DFT results

With PBEsol, we obtain for WMoO6 [R3m] (under an applied pressure of 2 GPa) an atomic volume of 13.8 Å³/atom.
With r2SCAN+SOC, we obtain for HfV3Al2C2 [P3m1] an atomic volume of 13.0 Å³/atom.
Calculations on CaAlSnGe2 [Cm] with PET-MAD-S 1.6 (machine-learned potential) (remark: doubtful) yield an atomic volume of 24.1 Å³/atom.
Calculations on Sc3HgGa2 [P4/mmm] with GAM yield an atomic volume of 20.2 Å³/atom.
Calculations on VMo2 [Cmcm] with r2SCAN yield an atomic volume of 14.8 Å³/atom.
Calculations on Ta2WN3 [Amm2] with PBEsol yield an atomic volume of 10.4 Å³/atom.
With PET-OMat-S (machine-learned potential), we obtain for MgCdZn3S5 [R3m] (+2% (0001) biaxial strain) an atomic volume of 22.5 Å³/atom.
With SevenNet-l3i5 (machine-learned potential), we obtain for CdRuF6 [R-3] an atomic volume of 15.7 Å³/atom.
Calculations on BaMg2Ag2 [I4/mmm] with PBEsol yield an atomic volume of 25.6 Å³/atom.
With r2SCAN, we obtain for Ti2Cu3Ga [R-3m] an atomic volume of 13.8 Å³/atom.
Calculations on InAl3Sb4 [P3m1] with rev-vdW-DF2 yield an atomic volume of 31.6 Å³/atom.
With GAM, we obtain for TiSi3C4 [P3m1] (+1.6% uniaxial strain along [1-100]) an atomic volume of 11.1 Å³/atom.
With r2SCAN, we obtain for InGa4AlSb6 [P3m1] an atomic volume of 30.0 Å³/atom.
Calculations on Nb2AsP [R3m] with PBEsol yield an atomic volume of 16.6 Å³/atom.
With HISS, we obtain for Ta2NbCN2 [Cm] an atomic volume of 10.8 Å³/atom.
With r2SCAN, we obtain for RbKCaSnO4 [P2/m] an atomic volume of 15.3 Å³/atom.
With HSE03, we obtain for Ta4W [R-3m] an atomic volume of 17.6 Å³/atom.
With r2SCAN, we obtain for WZr2TiN4 [Pmm2] an atomic volume of 10.8 Å³/atom.
Calculations on CaSb2TiO6 [R3] with r2SCAN yield an atomic volume of 15.2 Å³/atom.
Calculations on Nb2C [P-3m1] (+2.4% (10-10) biaxial strain) with HISS yield an atomic volume of 14.2 Å³/atom.
With LDA, we obtain for MoPtSe4 [P-6m2] an atomic volume of 19.6 Å³/atom.
Calculations on CuSnS3 [R-3] (-0.75% axial strain in the [0001] direction) with r2SCAN+D3(BJ) yield an atomic volume of 20.6 Å³/atom.
Calculations on Ba2MgH6 [P-3m1] with SCAN yield an atomic volume of 14.0 Å³/atom.
With MACE-MPA-0 (machine-learned potential), we obtain for Cs2TeBr4I2 [I4/mmm] an atomic volume of 43.5 Å³/atom.
Calculations on Na2HfTeO6 [R-3] with MACE-MPA-0 (machine-learned potential) yield an atomic volume of 12.3 Å³/atom.
Calculations on AgCuGa2O4 [P-6m2] (at 1.5 GPa) with r2SCAN yield an atomic volume of 11.3 Å³/atom.
With SevenNet-0 (machine-learned potential), we obtain for CoNi3Cu2Sn2 [Fmmm] (at 6 GPa) an atomic volume of 12.9 Å³/atom.
With OFR2, we obtain for Cs2Cd2OSe2 [C2/m] an atomic volume of 28.6 Å³/atom.
Calculations on CaMg5Bi4 [P-3m1] with r2SCAN yield an atomic volume of 28.9 Å³/atom.
With HSE06, we obtain for Hf2V3Pt [R-3m] (+1.5% axial strain in the [0001] direction) an atomic volume of 16.3 Å³/atom.
With r2SCAN, we obtain for ZrCu5Sb [P4/mmm] an atomic volume of 16.1 Å³/atom.
With r2SCAN, we obtain for MgSiO3 [R3c] (under an applied pressure of 6 GPa) an atomic volume of 8.2 Å³/atom. When MgSiO3 (Pbca) at ambient pressure is measured, the volume is 10.41 Å³/atom (diffraction).